Calculated properties

crystal; symmetry; functional; result; lab value
SrBeSi; P63/mmc; PBE; "calculated density 3.20 g/cm3; formation energy with respect to competing phases 47 meV per atom; cohesive energy per atom 3.57 eV atom⁻¹; DOS at the Fermi level 0.30 per eV per atom"; -
LiCuZnGa; F-43m; the RPA on formation and cohesion (on PBEsol's orbitals); "formation energy in the random phase approximation -0.23 eV atom⁻¹; RPA cohesive energy 2.33 eV atom⁻¹"; -
LuCuSn; P63mc; r2SCAN; bulk modulus B 89 GPa; -
K2HgSnSe4; I-42m; PBE; "calculated density 4.87 g/cm3; formation energy with respect to competing phases -1 meV per atom; cohesive energy per atom 2.67 eV atom⁻¹"; K2HgSnSe4 (tetragonal): density 5.256 g/cm³ (calculated from X-ray cell)
Lu2NiGa3; Cm; r2SCAN; "calculated density 9.54 g/cm3; formation energy with respect to competing phases 30 meV per atom; cohesive energy per atom 4.31 eV atom⁻¹; DOS at the Fermi level 0.36 per eV per atom"; -
NaCoTiO4; P2_1/m; r2SCAN+U; "calculated density 4.02 g/cm3; formation energy with respect to competing phases 40 meV per atom"; -
LiMnP; Imma; r2SCAN+rVV10; formation energy from the elements -0.73 eV atom⁻¹; -
Y2Ge2O7; C2/m; r2SCAN; formation energy from the elements -2.83 eV atom⁻¹; -
BaIn2Ge2; Pnma; r2SCAN; V/N 28.4 Å³ per atom; -
Cs3Cr2Cl7F2; Cm; r2SCAN+U; formation energy from the elements -2.11 eV atom⁻¹; -
KLaTiO4; P2_1/m; HSE06; calculated smallest valence-to-conduction band separation at the same k-point 5.37 eV; KLaTiO4 (P4/nmm): band gap 4.09 eV (powder)
HfNBr; Pmmn; r2SCAN+rVV10; "calculated density 7.18 g/cm3; formation energy with respect to competing phases 22 meV per atom; cohesive energy per atom 6.25 eV atom⁻¹"; -
NbReO6; P4mm; r2SCAN+rVV10, harmonic; "r2SCAN frequency of the lowest optical mode at Γ (negative values denote imaginary frequencies) -119 cm-1; maximum Γ-point phonon frequency ω_max (r²SCAN, no non-analytic term correction) 1026 cm-1; lowest phonon frequency at cell-doubling wave vectors from r2SCAN (negative values denote imaginary modes) -108 cm-1; largest imaginary phonon frequency (r2SCAN, given as negative, 0 if none) -119 cm-1; highest phonon frequency calculated with r2SCAN 1067 cm-1"; -
CoMn2ReO6; P-1; r2SCAN+U; "calculated density 6.45 g/cm3; formation energy with respect to competing phases 43 meV per atom"; -
CuScS2; R-3m; r2SCAN+rVV10; "calculated density 4.27 g/cm3; formation energy with respect to competing phases 138 meV per atom; cohesive energy per atom 4.99 eV atom⁻¹"; -
NaV3O6(SO4)2; R32; r2SCAN; calculated smallest valence-to-conduction band separation at the same k-point 2.38 eV; -